We ran r2SCAN+U on NiAgF3 (Cmcm, orthorhombic) (absolute temperature 300 K) and found that its lattice thermal conductivity (a) is 4.1 W/(m K), its lattice thermal conductivity (b) is 1.5 W/(m K) and its lattice thermal conductivity (c) is 3.5 W/(m K). We ran r2SCAN+rVV10 and r2SCAN on BaSeS2 (P-421m) and found that its largest longitudinal e is 0.21 C/m², its largest longitudinal d is 3.1 pC/N, its largest shear d is 7.5 pC/N, its size of hydrostatic d is 0.0 pC/N, its largest longitudinal g is 28.9 mV m/N and its largest thickness coupling k2 is 0.5 %. We ran r2SCAN+rVV10 on CeBiOS2 (P4/nmm) (at 300 K) and found that its cubic forces at classical thermal displacements percent of harmonic is 19, its four phonon percent of heat carrying phonons scattering is 9 and its tunnelling percent of conductivity is 11. When SrK2P2O7 (P21/c, monoclinic) is calculated with DFT-r2SCAN, the strongest infrared line is 1132 cm-1, the strongest infrared line's intensity is 1302 km/mol, the total infrared intensity is 6455 km/mol and the highest polar longitudinal frequency is 1208 cm-1. When IrRhSrO6 (P312, trigonal) is calculated with DFT-r2SCAN (remark: without LO-TO splitting), the highest zone-center phonon is 666 cm⁻¹. We ran DFT-r2SCAN on Sb6O15S2 (Ccc2, orthorhombic) and found that its nearest neighbours (O–S) is 1.46 Å and its nearest neighbours (Sb–O) is 1.99 Å. We ran DFT-r2SCAN on Sr3Ga3NbSi2O14 (P321) (at 300 K) and found that its lattice thermal conductivity is 1.8 W/(m K), its isotopically pure lattice thermal conductivity is 1.8 W/(m K), its lattice thermal conductivity in 100 nm grains is 1.6 W/(m K), its lattice thermal diffusivity is 0.80 mm²/s, its isochoric heat capacity is 2.29 MJ/(m³ K) and its heat capacity weighted anharmonic linewidth percent of frequency is 3.0. As measured, PbTe (Fm-3m) has a highest zone-centre phonon of 18 cm⁻¹ (rock salt, 5 K, optical spectroscopy). We ran r2SCAN+rVV10 on rock-salt PbTe (Fm-3m) (remark: without LO-TO splitting) and found that its highest zone-center phonon is 33 cm⁻¹.